Q: What does GGA-PBEsol give for ScYN2 in C2/m?
A: The cell volume per atom is 12.8 Å³ per atom.

Task: estimate the GGA-PBE result for AsGaP2Sb2 in #156 (remark: doubtful: it relaxed to a cell whose proportions differ from the given one's by over 8%).
Answer: formation energy 0.08 eV/atom

Task: estimate the DFT-LDA result for PtPdGe in P-62m.
Answer: density of states within about 0.2 eV of the Fermi energy 0.246 states/eV per atom

Task: estimate the r2SCAN meta-GGA result for Hf3Si2 in P4/mbm.
Answer: cell volume per atom 17.9 Å³ per atom

Q: What does optB88-vdW give for A-type Lu2O3 in #164?
A: The cell volume per atom is 13.0 Å³ per atom.
In experiments on Lu2O3 (I213), the volume is 13.94 Å³/atom (diffraction).

Task: estimate the WC result for MnNiP in #189.
Answer: magnetic moment 0.77 μB per atom

Q: What does PET-OMat-S (machine-learned potential) give for rock-salt BN (remark: doubtful: it includes the strain energy of another functional's geometry)?
A: The formation energy is 0.52 eV/atom.
Experiment gives BN (hexagonal, P63/mmc) a formation enthalpy of -60.2 kcal/mol (298 K, fluorine combustion calorimetry).

Q: What does GGA-PBE give for antiperovskite Mn3NPd in #221 (NM calculation)?
A: The cell parameter a is 3.783 angstrom, the ρ is 8.752 g/cm3 and the average nearest-neighbor distance is 2.048 angstrom.
Experimentally, Mn3NPd (Pm-3m) has a = 3.979 Å (diffraction).

Q: What does PET-OMAD-S (machine-learned potential) give for Hf2Zr2WC5 in R-3m (+1% biaxial strain in the (0001) plane)?
A: The cell volume per atom is 12.1 Å³ per atom.

Task: estimate the PET-MAD-S 1.6 (machine-learned potential) result for InN5Sc2Y2 in #71.
Answer: bulk elastic modulus 170 GPa

Task: estimate the GGA-PBE result for wurtzite MnN.
Answer: density of states within about 0.2 eV of the Fermi energy 0.787 states/eV per atom, mean Fermi velocity ⟨vF⟩ 2.829 10⁵ m/s, degree of spin polarisation around EF -31.11 % and largest on-site spin moment 1.481 Bohr magnetons
In experiments on MnN (θ, tetragonally distorted rocksalt, I4/mmm), the ordered moment is 3.3 μB (for Mn, 298 K, neutron powder diffraction).

Task: estimate the GGA-PBEsol result for Bi2LiPPd4 in #123.
Answer: computed energy gap 0.00 eV

Q: What does DFT-LDA give for tetradymite-type Sb2SeTe2 (under biaxial strain of +2% in the (0001) plane)?
A: The computed energy gap is 0.00 eV.
In the lab, unstrained Sb2SeTe2 (R-3m) shows a band gap of 0.34 eV (296 K, optical transmission).

Q: What does r2SCAN meta-GGA give for N2NbTa in #156 (10 GPa)?
A: The cell parameter a is 3.102 angstrom, the length of lattice vector c is 18.10 angstrom, the ρ is 9.975 g/cm3, the average nearest-neighbor distance is 1.952 angstrom, the shortest N–X distance (X in the first shell) is 1.942 angstrom and the longest N–X distance (X = first-shell neighbor) is 2.091 angstrom.

Q: What does GGA-PBE give for PbPd5Si in #160?
A: The cell volume per atom is 17.2 Å³ per atom.

Q: What does MS2 give for InGa2P3 in Imm2 (+1% biaxial strain in the (001) plane)?
A: The computed energy gap is 1.76 eV.

Task: estimate the SCAN result for BNi in #62 (remark: doubtful: it includes the strain energy of another functional's geometry).
Answer: formation energy -0.24 eV/atom
In the lab, BNi (Cmcm) shows a formation enthalpy of -46 kJ/mol, or -0.2384 eV/atom (quoted from thermochemical reference data).

Task: estimate the MACE-MPA-0 (machine-learned potential) result for Co4GePt in #187.
Answer: cell volume per atom 12.5 Å³ per atom

Task: estimate the PET-OMAD-S+D3(BJ) (machine-learned potential) result for La3N3O4Ti2 in #119 (ε_[001] = -0.5%, uniaxial).
Answer: cell volume per atom 12.8 Å³ per atom

Task: estimate the DFT-LDA result for MoO6W in #123 (remark: doubtful).
Answer: density of states within about 0.2 eV of the Fermi energy 0.089 states/eV per atom

Task: estimate the PW91 result for CaO24P6Ti4 in #148 (ε_[0001] = +1.5%, uniaxial) (remark: doubtful).
Answer: hole conductivity effective mass (directional harmonic mean) 5.657 m_0

Task: estimate the r2SCAN+D3(BJ) result for GaN4Sc2Y in #139 (keeping the YSc2InN4 lattice).
Answer: Hill shear modulus 106.3 GPa, E_VRH 259.2 GPa, C11 278.0 GPa, C12 87.27 GPa and C13 110.1 GPa

Task: estimate the DFT-LDA result for O3SnZn in #155 (remark: doubtful: it includes the strain energy of another functional's geometry).
Answer: formation energy -1.69 eV/atom

Task: estimate the r2SCAN meta-GGA result for 3C-SiC in F-43m (+1.2% shear strain between [001] and [110]).
Answer: hole conductivity effective mass (directional harmonic mean) 0.501 m_0, strain energy 1.212 meV/atom and shear stress 3.134 GPa
In the lab, unstrained SiC (3C, F-43m) shows a hole mass of 0.45 m_e.